DFT results

At the r2SCAN+SOC level, NbSn2 in I4/mmm, #139 shows a calculated band gap of 0.00 eV. Experimentally, NbSn2 (Fddd) has a band gap of 0 eV (a metal, no gap). At the r2SCAN+SOC level, the Y6ZnSe5(010) surface in C2/m, #12 (d_slab = 18.2 Å) shows a calculated band gap of 0.00 eV. At the HSE06 level, the RbAlSbH(11-20) surface in R3m, #160 (d_slab = 8.7 Å) shows a calculated band gap of 1.73 eV. At the HSE06 level, a (100) surface slab of SrPd2Sb2 (about 14 Å thick, with nickel in place of the outermost palladium) shows a calculated band gap of 0.00 eV.